Simulation summary

| Crystal | Symmetry | Case | Theory | Remark | Result | measured |
|---|---|---|---|---|---|---|
| Ga3Al2P2Sb3 | R3m, #160 | (11-20) facet, 6.2 Å film | DFT-r2SCAN | - | surface formation energy 0.6 J/m² | - |
| PdNi7GeSi7 | Pm | neutral Si vacancy (site 4 of 7), 32-atom cell, from the pure elements | PET-MAD-S 1.6 (machine-learned potential) | - | formation energy 1.5 eV | - |
| Pb3Sn2Se2Te3 | C2/m, #12 | (100) facet, 19.1 Å film | DFT-HSE06 | doubtful: it includes the strain energy of another functional's geometry | surface formation energy 0.3 J/m² | - |
| FrPbCO3F | P-6m2 | (11-20) surface, 10.8 Å film | N12-SX | doubtful: the cells may differ in a second way, such as a distortion that only some of them made, so their differences needn't come from the stated change | calculated VBM–CBM gap 4.9 eV | - |
| VSnS4 | P21/c, #14 | - | HISS | - | largest on-site spin moment 1.771 μB | - |
| Sr2Ir2CuSi3 | Amm2, #38 | (010) facet, 6.3 Å film | DFT-PBEsol | - | calculated VBM–CBM gap 0.0 eV | - |
| Hf3Co4Ge4 | Immm, #71 | - | BEEF-vdW | - | near-Fermi-level density of states (DOS, window half-width ≈ 0.4 eV) 0.681 states/eV per atom | - |
| Ca2Au3Zn6 | P-62m, #189 | - | DFT-PBEsol | - | B0 69 GPa | - |
| Y2TeS | R3m, #160 | (11-20) facet, 5.9 Å film | DFT-r2SCAN | - | calculated VBM–CBM gap 0.0 eV | - |
| InAlPSb | R3m | (11-20) surface, 10.5 Å film | HSEsol+SOC | - | CBM depth below vacuum 4.1 eV | - |
| Pb5SnS2Te4 | Pm, #6 | point defect Sb_{Pb} (site 3 of 5), 1 in 10 | r²SCAN-L | doubtful: it includes the strain energy of another functional's geometry | substitutional energy 1.7 eV | - |
| KH2MnPO5 | Pmn21 | - | DFT-r2SCAN | not the ground state | lattice parameter a 5.678 Å; unit-cell edge length b 8.312 Å; unit cell dimension c 4.841 Å; ρ 3.009 g/cm^3; mean distance to the closest neighbouring atom 1.539 Å; minimum distance between any two atoms 0.980 Å | a = 5.677, b = 8.336, c = 4.906 Å (diffraction, on the paper's own axes) |